Computed values

Cu$_2$TaNb$_3$O$_{11}$ in P$\bar{1}$, No. 2 | r2SCAN+U | volume per atom: 12 Å³ per atom
RbKPt in Pnma, No. 62, (010) slab | r2SCAN+rVV10 | surface energy γ: 0.4 J/m²
lithium gallate in P4$_1$2$_1$2, No. 92 | a calculation of effective masses (r2SCAN on HSE06's structure, without spin-orbit coupling) | energy separation between the CBM and the opposite-spin conduction band edge: 0.00 eV | splitting between the lowest and next conduction bands at the conduction band minimum: 3.57 eV | smallest separation ΔE$_{min}$ to the next band for near-edge hole states: 0.00 eV | effective hole mass m$_h$* along the direction of smallest mass: 2.20 m_0 | m$_h$* along the heaviest direction: 4.31 m_0 | magnitude of the exchange splitting of the valence band edge: 0.00 eV
AsP in R3m, No. 160 | optB86b-vdW | ΔH$_f$: 0.0 eV per atom
Ca$_3$AlO in Pm$\bar{3}$m, No. 221, (110) slab | r2SCAN meta-GGA | electron work function: 2.5 eV
Ca4Mg13Al12 in I-43m | r2SCAN, for the best-conducting or the mean polarisation | first plasmon energy E$_p$ (best-conducting or mean polarisation): 12.61 eV
phenacite (beryllium silicate), temperature: 300, mass of: Si, mass: 178.5 | Boltzmann equation in r2SCAN, with Si's mass set to 178.5 | relative coherence contribution to the lattice thermal conductivity at room temperature (BTE, r2SCAN, one element's mass changed): 1.00 % | four-phonon scattering fraction for heat-carrying modes at room temperature from the Boltzmann transport equation with r2SCAN and an altered atomic mass for one element: 1.9 % | Λ$_{50}$ at room temperature (phonon BTE, r2SCAN, mass of one element changed): 422.0 nm | BTE-calculated LTC along the a axis at room temperature using r2SCAN with one element assigned a different mass: 40.07 W/mK | b-axis lattice thermal conductivity at room temperature (BTE, r2SCAN) with the atomic mass of one element changed: 40.07 W/mK | lattice thermal conductivity along the c axis at room temperature (BTE, r2SCAN, one element's mass modified): 53.84 W/mK
Ta$_2$O$_3$F$_3$ in Pm$\bar{3}$m, No. 221 | r2SCAN meta-GGA | theoretical energy gap: 0.0 eV
Ag$_3$SbS$_4$ in Pmn2$_1$, No. 31 | r2SCAN meta-GGA | net spin moment: 0.0 μ_B/atom
ordered Mg$_{0.75}$Cd$_{0.25}$Se$_{0.125}$S$_{0.875}$ in P3m1, No. 156 | r2SCAN meta-GGA | ρ$_{calc}$: 2.94 g cm⁻³ | energy of cohesion: 3.64 eV per atom
YTa3S6 in P6322, temperature: 300 | Boltzmann equation in r2SCAN | r2SCAN direction-averaged lattice thermal conductivity κ$_L$ at room temperature: 14.9 W/mK | lattice thermal conductivity along the least conductive direction at room temperature (BTE, r2SCAN): 6.26 W/mK | ratio of largest to smallest principal lattice thermal conductivity at room temperature from the phonon Boltzmann equation at the r²SCAN level: 3.08 | average relative linewidth ⟨Γ/ω⟩ at room temperature from the r2SCAN phonon Boltzmann equation: 0.32 % | r2SCAN BTE coherent share of κ$_{lat}$ at room temperature: 0.78 %
Y$_2$PaFe$_2$ in C2/c, No. 15 | r2SCAN meta-GGA | volume per atom: 22 Å³ per atom
magnesium aluminate spinel, temperature: 300 | Boltzmann equation in r2SCAN | average lattice thermal conductivity at room temperature from the Boltzmann transport equation with r2SCAN: 35.82 W/mK | lattice thermal conductivity along the least conductive direction at room temperature (BTE, r2SCAN): 35.82 W/mK | ratio of largest to smallest principal lattice thermal conductivity at room temperature from the phonon Boltzmann equation at the r²SCAN level: 1.00 | average relative linewidth ⟨Γ/ω⟩ at room temperature from the r2SCAN phonon Boltzmann equation: 0.77 % | r2SCAN BTE coherent share of κ$_{lat}$ at room temperature: 3.38 % [measured: thermal conductivity = 14.6 W/(m K) (spinel, 298 K)]
beryllium silicon nitride in P4$_1$2$_1$2, No. 92 | r2SCAN meta-GGA | κ$_L$ along a at room temperature (BTE, r2SCAN): 101.35 W/mK | BTE-calculated b-direction phonon thermal conductivity κ$_{ph}$ at room temperature in r2SCAN: 101.35 W/mK | lattice thermal conductivity κ$_L$ in the c direction at room temperature from the phonon BTE with the r2SCAN functional: 146.16 W/mK | Λ$_{50}$ at room temperature (phonon BTE, r2SCAN): 240.1 nm | isotopically pure average lattice thermal conductivity at room temperature (r2SCAN, BTE): 118.90 W/mK | 4-phonon to total scattering rate ratio for heat-carrying modes (phonon BTE, r2SCAN, 300 K): 2.0 %
Cd$_3$SeS$_2$ in Fdd2, No. 43 | r2SCAN meta-GGA | electronic dielectric permittivity ε$_{el}$ (r2SCAN meta-GGA): 5.83
TlTaS$_3$ in Pnma, No. 62 | HSE06 hybrid DFT | theoretical E$_g$^dir: 0.94 eV [measured: band gap = 0.78 eV (chain structure of edge-sharing double octahedra, powder, optical measurement)]